r2SCAN meta-GGA gives alpha-quartz O2Si [P3221] a density-of-states mass of the electrons of 0.50 mₑ, an electron mass in the lightest direction of 0.50 mₑ, an electron mass in the heaviest direction of 0.51 mₑ, an electrons' distance to the next band at their edge of 3.49 eV, a density-of-states mass of the holes of 11.70 mₑ and a hole mass in the lightest direction of 2.43 mₑ. As measured, O2Si (amorphous) has an electron mass of 0.5 m_e (film, tunnelling effective mass, thermally grown thin oxide, Fowler-Nordheim tunnelling). r²SCAN+rVV10 predicts that double perovskite AgCl6Cs2Tl has an energy of formation of -1.55 eV/atom. r²SCAN+U gives MgNiF6 [P312] a shear modulus of 43.4 GPa and a Young's modulus of 109 GPa. r2SCAN meta-GGA predicts that B2C3Th3 [P2/m] has a phonon-limited resistivity at 300 K along the best direction in r2SCAN of 34.77 μΩ cm, a ratio of the highest to the lowest resistivity by direction in r2SCAN of 5.18, a phonon-limited resistivity at 77 K by Ziman's formula in r2SCAN of 7.22 μΩ cm, a rise of the phonon-limited resistivity with temperature at 300 K in r2SCAN of 0.40 % per K, a Drude lifetime of the electrons at 300 K in r2SCAN of 7.9 fs and a plasma energy in r2SCAN of 3.46 eV. the Bethe-Salpeter equation (on r²SCAN's bands) predicts that GaH4N [Amm2] has a binding energy of the lowest singlet exciton by the Bethe-Salpeter equation of 0.616 eV and a separation of the lowest singlet from the first that isn't dark of 616 meV. HSE06 hybrid DFT gives Ta2O3BrCl3 [Cm] a calculated band gap of 3.56 eV. r2SCAN meta-GGA predicts that BaPd [P63/mmc] has a density of 6.50 g/cm³, an energy above competing phases of -20 meV/atom, a cohesive energy of 3.66 eV/atom and a states at Fermi level of 0.23 per eV per atom. r2SCAN meta-GGA gives BiInPd3Se2 [R-3m] an energy of formation of -0.40 eV/atom. AMSET (r²SCAN's bands fitted to HSE06's, with spin-orbit coupling) gives Be2O4Si [R-3] (temperature: 300, bands: hse06, carriers: holes, doping: 19) a mobility of holes at 300 K by AMSET of 40 cm²/(V s), a mobility of holes at 300 K by AMSET along the second-best axis of 46 cm²/(V s), a share of polar phonons in the pure crystal's scattering of holes at 300 K of 83 %, a mobility with 10¹⁹ holes per cm³ at 300 K by AMSET of 7 cm²/(V s), a conductivity with 10¹⁹ holes per cm³ at 300 K by AMSET of 11 S/cm and a Seebeck coefficient with 10¹⁹ holes per cm³ at 300 K by AMSET of 489 μV/K. HSE06 with spin-orbit coupling gives AsClGa [P-3m1] a calculated band gap of 1.09 eV. r2SCAN meta-GGA predicts that HfMo6Na8O24 [P21/c] has an electronic permittivity of 2.93, a lowest optical vibration at Γ of 34 cm⁻¹ and a highest vibration at Γ, with the longitudinal shift of 969 cm⁻¹. HSE06 hybrid DFT predicts that AgSbS2 [Fdd2] has a calculated least direct gap of 1.13 eV. When AgSbS2 (miargyrite, monoclinic, Cc) is measured, the band gap is 1.72 eV (powder, diffuse reflectance spectroscopy). r²SCAN+rVV10 predicts that BaHfSe3 [Pnma] has a mean mass of the heavier carrier of 0.63 mₑ. r²SCAN+rVV10 predicts that thortveitite-type As2Mn2O7 has a net moment of 0.00 μB/atom. r2SCAN meta-GGA gives Sc2TcBe [Fm-3m] a density of 4.96 g/cm³, an energy above competing phases of 112 meV/atom, a cohesive energy of 4.66 eV/atom and a states at Fermi level of 0.79 per eV per atom. r²SCAN+rVV10 predicts that Ac2Se3SnTe4 [P21/m] has a volume of 30.8 Å³/atom. r2SCAN meta-GGA predicts that GeOs4Si3 [R3] has an energy of formation of -0.24 eV/atom. r²SCAN+D4 gives PtHfSe2S2 [P-3m1] a net moment of 0.00 μB/atom. r2SCAN meta-GGA predicts that K2MgTa2O7 [R-3m] (remark: or more) has a hole mass in the heaviest direction of 50 mₑ. r2SCAN meta-GGA predicts that I3Rb2Tl [P-3m1] has a density of 5.04 g/cm³, an energy above competing phases of 28 meV/atom and a cohesive energy of 2.60 eV/atom. HSE06 hybrid DFT gives LiCuS [R-3m] an energy of formation of -0.87 eV/atom. optB86b-vdW predicts that BaNaP [P-62m] has an energy of formation of -0.87 eV/atom. r2SCAN meta-GGA gives AsIn3Se3 [R3m] an electronic permittivity by r2SCAN of 8.32. PBEsol with the coupling to phonons gives BiDyRh [F-43m] a Sommerfeld coefficient γ of 10.96 mJ/(mol K²).